Computed values

We ran HSE06+D3(BJ) on BiSb3S6 (Cm, no. 8) and found that its calculated band gap is 1.10 eV.

When Ba2SrMn2O8 (R-3m) (-1.5% biaxial strain in the (0001) plane) is calculated with hybrid DFT (HSE06), the calculated band gap is 3.41 eV.

We ran hybrid DFT (HSE06) on chalcopyrite zinc silicon arsenide (at p = 1.5 GPa) and found that its calculated band gap is 1.78 eV. Experimentally, ZnSiAs2 (I-42d) at ambient pressure has a band gap of 1.7 eV.

We ran HSE12s on Ta3ZrSiGe3Te4 (Cm, no. 8) and found that its calculated band gap is 0.00 eV.